Calculated properties

| Formula | Symmetry | Case | Theory | Remark | Result | measured |
|---|---|---|---|---|---|---|
| 3R-niobium(IV) sulfide | R3m | 2D sheet, 3L | PBEsol | - | density of electronic states g(E) within roughly 0.2 eV on either side of the Fermi level 0.839 states/eV per atom | - |
| monoclinic germanium monoarsenide | - | 2D sheet, 1-layer slab | rev-vdW-DF2 | - | theoretical band gap 1.37 eV | bulk GeAs (monoclinic layered, C2/m): band gap 0.8 eV (single crystal, 77 K, scanning tunnelling spectroscopy) |
| C54 titanium digermanide | Fddd | (100)-oriented surface, thickness t = 6.2 Å | MS2 | - | work function φ 4.05 eV | - |
| Zr3Ge3N8 | R3 | - | PBE | - | theoretical largest energy gap near the Fermi level 2.284 eV; theoretical HOMO-LUMO gap 2.284 eV | - |
| La4BiSb | I4mm | V_Bi^{0}, supercell of 30 atoms | PBE+D3(BJ) | - | density of electronic states g(E) within roughly 0.4 eV on either side of the Fermi level 1.204 states/eV per atom | - |
| ordered W0.5Mo0.5S1.5Se0.5 | Cm | 2D sheet, 1-layer slab | HSE06@PBE | - | theoretical band gap 2.15 eV | - |
| IrCoGeSi | P2_1 | (001)-oriented surface, thickness t = 9.4 Å | PBEsol | - | surface energy 2.23 J m⁻² | - |
| MgCd2SeTe2 | P3m1 | (11-20)-oriented surface, thickness t = 6.7 Å | r2SCAN | - | EA 3.47 eV | - |
| molybdenum | - | (110)-oriented surface, thickness t = 13.4 Å | r²SCAN+SOC | doubtful: it includes the strain energy of another functional's geometry | surface energy 3.08 J m⁻² | Mo (bcc, Im-3m): mean surface energy 2.2 J/m² |
| HfSn2N4 | P2_1/m | - | PBEsol | - | formation energy from the elements -0.41 eV atom⁻¹ | - |
| Mg4SiGe | P4/mmm | neutral Ge vacancy, 24-atom cell | LAK | doubtful: the moment doesn't fit the electron count, so bands are partly filled on this k-mesh | net magnetic moment of the simulation cell (spin only) 0.815 Bohr magnetons; largest local magnetic moment (spin contribution) 0.015 Bohr magnetons | - |
| CdBe4Au3 | R3 | Zn_Be (13-fold site), 6.25% Zn substitution | r2SCAN | - | density of electronic states g(E) within roughly 0.4 eV on either side of the Fermi level 0.195 states/eV per atom | - |
| ordered Hf0.75Zr0.25O2 | I-42m | Zr_Hf^{0} (site 2 of 2), pure-element reservoirs, 24-atom supercell | vdW-DF-cx | doubtful: it includes the strain energy of another functional's geometry | E_form 0.16 eV | - |
| NiTe | R-3m | - | PBE+D3(BJ) | - | density of electronic states g(E) within roughly 0.2 eV on either side of the Fermi level 0.650 states/eV per atom; Fermi velocity averaged over the Fermi surface 5.294 10⁵ m/s | - |
| SnPbSi4Ge6 | Cm | (010) surface, 18.3 Å film | PBE | - | work function φ 4.42 eV | - |
| HfNbN2 | P3m1 | - | PBE | - | density of electronic states g(E) within roughly 0.4 eV on either side of the Fermi level 0.349 states/eV per atom | - |